Computed values

Ti8O13 (space group P-1) by r2SCAN meta-GGA (remark: the magnetic order is undecided) -> largest atomic moment 0.44 μB, magnetisation 0.00 T, size of the spin polarisation at Fermi level 85 %, lead of parallel spins over the best other order -3 meV per magnetic atom
monoclinic V3Ca2O8 (space group C2/m, #12) by r²SCAN+U (remark: the magnetic order is undecided) -> largest atomic moment 0.81 μB, magnetisation 0.22 T, lead of parallel spins over the best other order 0.0 meV per magnetic atom
mullite-type Fe4Bi2O9 by r²SCAN+U -> largest atomic moment 3.95 μB, magnetisation 0.00 T, lead of parallel spins over the best other order -191 meV per magnetic atom; vs lab value: ordered moment = 3.52 μB (single crystal, for Fe, 15 K, single-crystal neutron diffraction)
tetragonal Zr2ScSb (space group I-4, #82) by r2SCAN meta-GGA (remark: the magnetic order is undecided) -> largest atomic moment 0.21 μB, magnetisation 0.07 T, size of the spin polarisation at Fermi level 28 %, lead of parallel spins over the best other order 1 meV per magnetic atom
orthorhombic Mn8Ge (space group Fmmm, #69) by r2SCAN meta-GGA (remark: the magnetic order is undecided) -> largest atomic moment 3.80 μB, magnetisation 0.00 T, size of the spin polarisation at Fermi level 0.00 %
TbV2Fe10 (space group Immm) by r2SCAN meta-GGA (remark: 4f moments left out) -> largest atomic moment 2.87 μB, magnetisation 1.32 T, size of the spin polarisation at Fermi level 23 %; vs lab value: TbV2Fe10 (ThMn12 type, I4/mmm): saturation moment per atom = 0.609 μB (4.2 K)
Ni2In-type Co2Ge by r2SCAN meta-GGA -> largest atomic moment 1.57 μB, magnetisation 0.00 T, size of the spin polarisation at Fermi level 0.00 %, lead of parallel spins over the best other order -34 meV per magnetic atom
tetragonal Fe2Ba3O6 (space group I4/mmm, #139) by r2SCAN meta-GGA -> largest atomic moment 3.57 μB, magnetisation 0.00 T, lead of parallel spins over the best other order -227 meV per magnetic atom